DFT results

Crystal; Space group; System; Method; Remark; Result; experiment
MgSn2Br6; P-31m, trigonal; -; LDA; -; "theoretical largest Eg near the Fermi energy 1.486 eV; theoretical E_LUMO − E_HOMO 1.486 eV"; -
SnSiGe2; R3m, rhombohedral; (11-20) surface plane, 4.1 Å film, hydrogen-capped; GGA-PBEsol; -; surface formation energy with respect to the bulk and H2 molecules 0.253 J m-2; -
ZrSiC2; P3m1, trigonal; (11-20) surface plane, 6.6 Å film; PET-OMat-S (machine-learned potential); doubtful: the cells may differ in a second way, such as a distortion that only some of them made, so their differences needn't come from the stated change; surface energy γ 1.18 J m-2; -
NbMo3S7Se; P3m1, trigonal; neutral Nb on the Mo site (NbMo) (site 2 of 3), 36-atom cell; PBE+D3(BJ); -; "average outward displacement of the defect's nearest neighbors 0.033 Å; displacement d_max of the most displaced host atom 0.039 Å"; -
zinc-blende CdSe; F-43m; (110) surface, 4.3 Å film; HSE06@PBE; -; VBM depth below vacuum 6.30 eV; CdSe (wurtzite, P63mc): ionisation energy 6.62 eV ((110) face, photothreshold)
CsRb; -; (010) film, about 13 Å thick (on the ordered crystal's own axes), with Ba for the outermost Cs; r²SCAN; -; E_vac − EF 2.30 eV; -
ReRu3; P6_3/mmc, hexagonal; Mo on the Re site (MoRe), 1 in 6; GGA-PBE; -; electronic DOS in a window of about ±0.4 eV centered on the Fermi energy 0.747 states/eV per atom; -
PbTe; -; two-dimensional crystal; r²SCAN; -; VBM depth below vacuum 4.55 eV; -
CdH2O2; P-3m1; Sb substituting for Cd, 1 in 9; LDA; doubtful: it includes the strain energy of another functional's geometry; ΔE_sub 1.55 eV; -
Sn2Pt2S7Se; Cm; -; PET-OMat-S+D3(BJ) (machine-learned potential); -; ΔHf -0.50 eV atom⁻¹; -
beta-ZrSi; Cmcm; (010) surface, 9.9 Å film; GGA-PBEsol; -; electronic DOS in a window of about ±0.2 eV centered on the Fermi energy 0.923 states/eV per atom; -
MgZnF4; P-42_1m, tetragonal; (100) surface plane, 7.1 Å film; HSE06@PBE; -; theoretical smallest direct gap 6.934 eV; -
TlInAl2Br8; P-1; sheet, 1 layer; rev-vdW-DF2; -; electron affinity χ 3.86 eV; -
Co2ZnSn; P4/mmm, tetragonal; (110) surface plane, 4.3 Å film; GGA-PBEsol; -; net magnetic moment μ 0.65 μB/atom; -
ZrTiO4; P2_1/m, monoclinic; (010) surface plane, 7.7 Å film; GGA-PBEsol; -; electron affinity χ 3.64 eV; -
BAlN2; Pmn2_1, orthorhombic; (010) surface plane, 20.2 Å film; HSE06@PBE; doubtful: the step to a band edge, which was taken from another method's bands, may not hold here; theoretical smallest direct gap 0.824 eV; -
trirutile MgTa2O6; -; (001) surface plane, 18.4 Å film; HSE06@PBE; -; theoretical bandgap energy 4.66 eV; bulk MgTa2O6 (P42/mnm): band gap 4.28 eV (absorption edge in optical transmission)
Mn8Ru4SiGe3; P-43m, cubic; -; rev-vdW-DF2; doubtful; net magnetic moment μ 0.50 μB/atom; -
VSi2; -; (0001)-oriented film, about 8 Å thick; GGA-PBEsol; -; E_vac − EF 4.20 eV; -
Ge3N4; P31c; neutral Li interstitial, 28-atom cell; GGA-PBE; -; displacement d_max of the most displaced host atom 0.214 Å; -
Zn2NCl; P3m1; sheet, 1 layer; PBE+D3(BJ); -; "mean nearest-neighbor separation 2.056 Å; thickness d from the bottommost to the topmost atom 3.526 Å; lattice parameter a 3.440 Å"; -
B6P; R-3m, rhombohedral; (0001) surface plane, 7.9 Å film; LDA; -; electron affinity χ 4.53 eV; -
HfSiC2; R3m, rhombohedral; (11-20) surface plane, 9.9 Å film; GGA-PBEsol; doubtful: it includes the strain energy of another functional's geometry; surface energy γ 1.58 J m-2; -
tetragonal TlInSe2; I4/mcm; Mg substituting for Tl, 25% Mg; GGA-PBEsol; -; "lattice parameter a 7.992 Å; lattice parameter c 6.798 Å; average of the 10 shortest interatomic distances from the doping site 3.512 Å; change in cell volume per atom -0.123 %"; -